We ran r²SCAN, at 300 K with vibrations on trigonal Au1 H3 Mg3 Pd2 (P-3m1) and found that its vibrationally corrected r²SCAN volume at 300 K is 12.43 A^3/atom. When hexagonal MoP is calculated with r²SCAN, at 300 K with vibrations, the vibrationally corrected r²SCAN volume at 300 K is 14.52 A^3/atom. In the lab, it shows a volume of 14.35 Å³/atom (diffraction). When B-V2O5 (C2/c) is calculated with r²SCAN, at 300 K with vibrations, the vibrationally corrected r²SCAN volume at 300 K is 10.31 A^3/atom. Experiment gives V2O5 (Pmmn) a volume of 12.91 Å³/atom (diffraction). We ran r²SCAN+rVV10, at 300 K with vibrations on tetragonal Ac1 Br1 Te1 (P4/nmm) and found that its vibrationally corrected r²SCAN volume at 300 K is 33.41 A^3/atom. We ran r²SCAN, at 300 K with vibrations on melilite-type Ca2BeSi2O7 and found that its vibrationally corrected r²SCAN volume at 300 K is 11.56 A^3/atom. Measurements on it find a volume of 11.50 Å³/atom (diffraction). We ran r²SCAN, at 300 K with vibrations on cubic Se2 Th1 (Fm-3m) and found that its vibrationally corrected r²SCAN volume at 300 K is 28.73 A^3/atom. In experiments on Se2 Th1 (Pnma), the volume is 25.41 Å³/atom (diffraction). When trigonal Be1 F12 Na24 Te7 (P3m1) is calculated with r²SCAN, at 300 K with vibrations, the vibrationally corrected r²SCAN volume at 300 K is 19.57 A^3/atom. When B1 LaSb is calculated with r²SCAN+rVV10, at 300 K with vibrations, the vibrationally corrected r²SCAN volume at 300 K is 35.15 A^3/atom. In the lab, LaSb (Fm-3m) shows a volume of 34.35 Å³/atom (diffraction). When cubic La1 Pd3 S4 (Pm-3n) is calculated with r²SCAN, at 300 K with vibrations, the vibrationally corrected r²SCAN volume at 300 K is 19.55 A^3/atom. We ran r²SCAN, at 300 K with vibrations on L21 Co2MnSi and found that its vibrationally corrected r²SCAN volume at 300 K is 10.99 A^3/atom. When it is measured, the volume is 11.09 Å³/atom (diffraction). When rhombohedral Cd2 Tm2 Zn15 (R-3m) is calculated with r²SCAN, at 300 K with vibrations, the vibrationally corrected r²SCAN volume at 300 K is 16.21 A^3/atom. We ran r²SCAN+rVV10, at 300 K with vibrations on tetragonal Na2 S4 Sn1 Zn1 (I-42m) and found that its vibrationally corrected r²SCAN volume at 300 K is 21.39 A^3/atom. When orthorhombic Al1 B1 W1 (Cmcm) is calculated with r²SCAN, at 300 K with vibrations, the vibrationally corrected r²SCAN volume at 300 K is 11.64 A^3/atom. We ran r²SCAN, at 300 K with vibrations on ScZrN2 (R-3m) and found that its vibrationally corrected r²SCAN volume at 300 K is 11.82 A^3/atom. We ran r²SCAN, at 300 K with vibrations on tetragonal Al1 O4 Pa1 (I41/amd) and found that its vibrationally corrected r²SCAN volume at 300 K is 12.90 A^3/atom. When CaAgSb (Pnma) is calculated with r²SCAN, at 300 K with vibrations, the vibrationally corrected r²SCAN volume at 300 K is 25.44 A^3/atom. Experimentally, it has a volume of 24.75 Å³/atom (diffraction). When trigonal Al2 C2 Y1 (P-3m1) is calculated with r²SCAN, at 300 K with vibrations, the vibrationally corrected r²SCAN volume at 300 K is 12.94 A^3/atom. When tetragonal Br2 O1 Rb4 (I4/mmm) is calculated with r²SCAN, at 300 K with vibrations, the vibrationally corrected r²SCAN volume at 300 K is 37.98 A^3/atom. In experiments on it, the volume is 36.52 Å³/atom (diffraction). We ran r²SCAN, at 300 K with vibrations on cubic Er1 Ga3 (Pm-3m) and found that its vibrationally corrected r²SCAN volume at 300 K is 18.88 A^3/atom. As measured, Er1 Ga3 (Pm-3m) has a volume of 18.67 Å³/atom (diffraction). When tetragonal Ca1 Cd3 Ge4 P8 (P-4) is calculated with r²SCAN, at 300 K with vibrations, the vibrationally corrected r²SCAN volume at 300 K is 23.34 A^3/atom. We ran r²SCAN, at 300 K with vibrations on orthorhombic Ba1 Co2 Ge2 O7 (Cmcm) and found that its vibrationally corrected r²SCAN volume at 300 K is 15.19 A^3/atom. We ran r²SCAN, at 300 K with vibrations on orthorhombic B2 Ba1 C6 (Fmm2) and found that its vibrationally corrected r²SCAN volume at 300 K is 13.57 A^3/atom. We ran r²SCAN+rVV10, at 300 K with vibrations on rhombohedral Bi2 Mg1 Na4 (R3m) and found that its vibrationally corrected r²SCAN volume at 300 K is 29.07 A^3/atom. When tetragonal AgInS2 is calculated with r²SCAN, at 300 K with vibrations, the vibrationally corrected r²SCAN volume at 300 K is 24.77 A^3/atom. As measured, it has a volume of 24.16 Å³/atom (diffraction).